DFT results

formula, space group, case, observed, theory, remark, result
Cd₂SSe(112̄0) surface, P3m1, 8.4 Å thick layer, -, DFT-PBEsol, -, avg. NN distance r_NN 2.510 angstrom; film thickness (nucleus to nucleus) 6.952 angstrom; minimum interatomic distance 2.450 angstrom
AlGaBP₃, Pm, -, -, PW91, -, m_e* 0.48 m₀
Ta2TiCN2, Pm, "B substituting for C, 25% B", -, DFT-PBEsol, -, density of electronic states g(E) within roughly 0.4 eV on either side of the Fermi level 0.407 states/eV per atom
GaAlNAs(112̄0) surface, P3m1, 3.6 Å thick layer, -, DFT-PBEsol, -, calculated energy gap 2.25 eV
BaCaGa₄O₈, Imm2, -, -, RPBE, -, calculated widest band gap in the vicinity of the Fermi level 3.345 eV; calculated HOMO-LUMO gap 3.345 eV
CoCuAl, F-43m, -, -, DFT-PBEsol, -, cell parameter a 5.474 angstrom; mass density 6.051 g cm⁻³; avg. NN distance r_NN 2.371 angstrom; minimum interatomic distance 2.371 angstrom
GaAlN2, P3m1, "(11-20) surface, 4.7 Å film", -, DFT-PBE, doubtful: it includes the strain energy of another functional's geometry, γ_surf 2.08 J/m2
Ga₄Se₃S, P3m1, "neutral Hᵢ, vs. pure elements, 32 atoms/cell", -, revPBE+D3(BJ), doubtful: it includes the strain energy of another functional's geometry, E_form 1.43 eV
Al₅InAs₆(010) surface, Cm, 18.3 Å thick layer, -, DFT-PBE, -, IP 5.23 eV
LaFe₂Ge₂, I4/mmm, -, -, DFT (LDA), -, density of electronic states g(E) within roughly 0.2 eV on either side of the Fermi level 0.830 states/eV per atom
indium sulphide, R3̄c, -, volume 21.83 Å³/atom (diffraction), PET-OMAD-S (machine-learned potential), -, average volume per atom 22.0 Å³ per atom
TaVN₂, Amm2, -, -, SevenNet-0 (machine-learned potential), -, heat of formation -0.99 eV/atom
WSTe, P63mc, "sheet, 1 layer", -, PBE+D3(BJ), -, avg. NN distance r_NN 2.524 angstrom; thickness between the outermost atoms 3.407 angstrom; cell parameter a 3.324 angstrom
HfGeO4, I41/a, "(001) surface, 10.6 Å film", -, PBE0@PBE, -, E_vac − E_CBM 3.08 eV
MoFe₂B₄(001) surface, Immm, 18.8 Å thick layer, -, LDA (VWN), -, density of electronic states g(E) within roughly 0.2 eV on either side of the Fermi level 0.585 states/eV per atom; spin polarisation of the electronic states near the Fermi level -49.65 %; maximum site-projected spin moment 1.406 μ_B
Sn₅SiGe₆, P31m, -, -, GFN1-xTB (tight binding), -, bulk modulus 68 GPa
Ti6CP5, P2/m, -, -, DFT-PBEsol, -, density of electronic states g(E) within roughly 0.4 eV on either side of the Fermi level 0.552 states/eV per atom
InGa₃Al₂P₆, Pmm2, -, -, HSE06@PBE, -, calculated widest band gap in the vicinity of the Fermi level 2.087 eV; calculated HOMO-LUMO gap 2.087 eV
TiAlAs(010) surface, Fdd2, 6.7 Å thick layer, -, DFT-PBE, -, density of electronic states g(E) within roughly 0.2 eV on either side of the Fermi level 0.905 states/eV per atom
KLaTi2O6, P4/mmm, "N substituting for O (site 2 of 3), 8.33% N", -, DFT (LDA), -, total spin moment m_s of the cell 1 μ_B; maximum site-projected spin moment 0.432 μ_B
4H-zinc monoselenide(101̄0) surface, -, 3.5 Å thick layer, ZnSe (phase not stated): ionisation energy 6.82 eV (photothreshold), DFT (r2SCAN), -, IP 6.00 eV
Bi₃SbSeTe₅, Cm, -, -, DFT (LDA), doubtful: it includes the strain energy of another functional's geometry, heat of formation -0.18 eV/atom
Cs₂PtCl₃I₃(112̄0) surface, R3m, 12.1 Å thick layer, -, DFT-PBE, -, E_vac − E_CBM 4.75 eV
ScInN₂, Pmm2, "neutral V_Sc (site 1 of 3), vs. pure elements, 24 atoms/cell", -, WC, doubtful: it includes the strain energy of another functional's geometry, E_form 9.42 eV